Computed values

compound & symmetry & method & result & experiment \\
\hline
CaFe2O4-type magnesium aluminate & - & HSEsol & volume 8.4 Å³ per atom & MgAl2O4 (Fd-3m): volume = 9.42 Å³/atom (diffraction) \\
Li$_3$CoN$_2$ & Ibam & r2SCAN & net moment 0.00 μB per atom & - \\